- ordered Ge0.6Si0.4Te (No. 8): r²SCAN formation energy 0.1 eV atom⁻¹
- Mg2AlO2(BO3) (No. 10): DD-r²SCANH computed bandgap energy 9.3 eV
- Ba2As (No. 164): GGA-PBE volume 53 Å³ per atom [experimental value: Ba2As (I4/mmm): volume 38.07 Å³/atom (diffraction)]
- AuScS2 (No. 194): r²SCAN+rVV10 net magnetic moment μ 0.0 Bohr magnetons per atom
- ordered Cs0.4Li0.6F (No. 150): DD-r²SCANH with spin-orbit coupling computed bandgap energy 10.7 eV
- fcc Cu, (111) slab: r²SCAN specific surface energy 1.6 J/m^2 [experimental value: Cu (Fm-3m): mean surface energy 1.67 J/m² (near melting point)]
- Si: silicon with 3 N added and 1 Si removed, in charge state +1, structure b19035: r²SCAN energy difference ΔE with respect to the starting configuration -1.79 eV
- ultrathin F–Ge2–H layer compressed by 2.5% with 1.5×10¹³ added electrons per square centimeter: r²SCAN Stark contribution to the band-gap shift 16 meV
- Rb2CuHS2 (No. 11), (100) slab: r²SCAN+rVV10 specific surface energy 0.3 J/m^2
- Ba2AuAl (No. 11): r²SCAN calculated density 5.81 g/cc, energy relative to competing phases 39 meV/atom, atomization energy per atom 3.27 eV atom⁻¹, density of states at the Fermi energy 0.64 per eV per atom
- La5P4Se (No. 71), (105) slab: r²SCAN+rVV10 electron work function 3.0 eV
- HgNi2S2 (No. 139): GGA-PBE formation energy -0.2 eV atom⁻¹